Calculated properties

Within DFT-PBEsol, LiBiTi2O6 (Pmm2, no. 25) is found to have a B_0 of 61 GPa.

Within CAM-B3LYP, Ba2AgAuO4 (C2/m, no. 12) is found to have a calculated bandgap energy of 5.8 eV.

Sn3Pb2Si3 (P3m1, no. 156) (-0.5% (10-10) biaxial strain) was studied in PBEsol+D3(BJ), where its volume equals 29 Å³ per atom.

La2ScSnN (P4/mmm) was studied in PET-OMAD-S (machine-learned potential), where its isotropic shear modulus μ (Hill approximation) equals 32.62 GPa, its VRH Young's modulus equals 85.61 GPa, its c11 equals 143.8 GPa, its c12 equals 30.07 GPa, its c13 equals 43.38 GPa and its c33 equals 166.4 GPa.

Ca2OsO6 (P-3, no. 147) was studied in DFT-HSE06, where its volume equals 12 Å³ per atom.

Measurements on TaNO (C2/m) find a smallest direct gap of 2.59 eV (powder, optical). Within DFT-HSE06, γ-TaNO is found to have a calculated E_g (direct) of 3.626 eV.

CdZnS2 (P-4m2, no. 115) (+1.6% [001] uniaxial strain) was studied in DFT-PBEsol, where its volume equals 22 Å³ per atom.

In experiments on CuAlSe2 (chalcopyrite, I-42d), the density is 4.7 g/cm³. CuAu-ordered copper aluminum diselenide (P-4m2, no. 115) was studied in DFT-r2SCAN, where its ρ equals 4.785 g/cm^3, its mean nearest-neighbor separation equals 2.409 angstrom, its a equals 3.912 angstrom, its c-axis lattice parameter equals 5.635 angstrom and its mean distance between the aluminum site and the 4 closest atoms equals 2.414 angstrom.

TiV2Si2 (P4/mbm, no. 127) was studied in DFT-PBEsol, where its B_0 equals 186 GPa.

BiSbSTe2 (P2/m, no. 10) was studied in r2SCAN+D3(BJ), where its ρ equals 6.651 g/cm^3, its mean nearest-neighbor separation equals 2.951 angstrom, its a equals 7.294 angstrom, its b equals 4.201 angstrom, its c-axis lattice parameter equals 10.36 angstrom and its lattice parameter β (conventional cell) equals 103.6 °.

Measurements on unstrained Ba2LaRuO6 (P-1) find an ordered moment of 1.96 μB (powder, for Ru, neutron diffraction). Ba2LaRuO6 (P-1, no. 2) (-0.5% (100) biaxial strain) was studied in TASK (remark: not the ground state), where its largest local spin magnetic moment μ_spin equals 2.172 Bohr magnetons.

Within mBEEF, In3Ga2AlAs6 (C222, no. 21) (remark: doubtful: it includes the strain energy of another functional's geometry) is found to have a formation energy per atom of -0.4 eV atom⁻¹.

Sn2GeSi5 (Pm, no. 6) was studied in DFT-r2SCAN, where its isotropic shear modulus μ (Hill approximation) equals 48.26 GPa, its VRH Young's modulus equals 118.6 GPa, its VRH Poisson's ratio equals 0.229, its empirically estimated Vickers hardness equals 7.288 GPa, its aggregate compressional wave velocity V_P equals 5.916 km/s and its S-wave velocity of the polycrystalline material equals 3.509 km/s.

BiSb3Te4Br4 (Cm) was studied in rVV10, where its calculated bandgap energy equals 0.8 eV.

Ca4Si2Se7S (Pm, no. 6) (under biaxial strain of +1.6% in the (100) plane, other dimensions fixed) was studied in PBEsol0, where its calculated bandgap energy equals 4.0 eV.

In4AlN5 (R3m, no. 160) was studied in DFT-PBEsol (remark: without LO-TO splitting), where its maximum zone-center phonon frequency (no LO-TO splitting) equals 737 cm⁻¹.

Within PBEsol+D3, BeMgSe2 (I-42d, no. 122) is found to have an electron band mass of 0.33 m₀.

Experiment gives ZrSe2 (P-3m1) a smallest direct gap of 1.61 eV. ZrSe2 (zirconium diselenide) (R-3m, no. 166) was studied in evGW0@PBEsol, where its calculated E_g (direct) equals 2.149 eV.

KLi2P (R-3m, no. 166) was studied in DFT-PBEsol, where its lowest zone-center optical phonon frequency (negative if imaginary) equals 74.42 cm⁻¹.

Within MACE-MPA-0 (machine-learned potential), ZrSn2GeO8 (I-4, no. 82) is found to have a volume of 11 Å³ per atom.

MgCd2SSe2 (Immm, no. 71) was studied in PET-MAD-S 1.6 (machine-learned potential), where its isotropic shear modulus μ (Hill approximation) equals 35.72 GPa, its VRH Young's modulus equals 91.56 GPa, its VRH Poisson's ratio equals 0.282, its aggregate compressional wave velocity V_P equals 4.538 km/s, its S-wave velocity of the polycrystalline material equals 2.502 km/s and its θ_D from the mean sound velocity equals 299.5 K.

Within DFT (LDA), V2MoRu (P4/mmm) is found to have a volume of 13 Å³ per atom.

Rb2NbSeBrCl4 (I4mm, no. 107) was studied in r2SCAN+D3(BJ)-ATM, where its formation energy per atom equals -1.8 eV atom⁻¹.

LiAg2SO4F (P-42m, no. 111) was studied in SevenNet-l3i5 (machine-learned potential), where its formation energy per atom equals -1.3 eV atom⁻¹.